GaAl3N2P2 in Cm, no. 8, (010) slab, film 6.9 angstroms in thickness by r²SCAN → computed smallest direct gap 1.952 eV
NbSiC2 in Pmn2_1, no. 31, (100) slab, film 6.3 angstroms in thickness by HSE → computed smallest direct gap 0.655 eV
NaAlP2Se6 in C2, no. 5, atomically thin sheet, layer count 2 by HSE12 (remark: doubtful: differences from other cells or methods may come from unequal k-meshes, smearings or other settings) → computed smallest direct gap 3.490 eV
In2Ga2PSb3 in P3m1, no. 156 by HISS+SOC (remark: doubtful: the gap is so narrow that the bands may be crossed or inverted) → computed smallest direct gap 0.056 eV
NaAuSe2 in P2_1/c, no. 14, (010) slab, film 8.4 angstroms in thickness by HISS → computed smallest direct gap 0.941 eV
Li2TeCl6 in P-31m, sheet, 2 layers by HSE06+D3 → computed smallest direct gap 3.750 eV
Bi2O2S in Pnnm, (001) surface, 5.7 Å film by HSE → computed smallest direct gap 0.983 eV
germanium diarsenide (GeAs2) in Pbam, no. 55, atomically thin sheet, layer count 2 by r2SCAN+D3(BJ) → computed smallest direct gap 1.116 eV; vs experiment: bulk GeAs2 (Pbam): band gap = 1.06 eV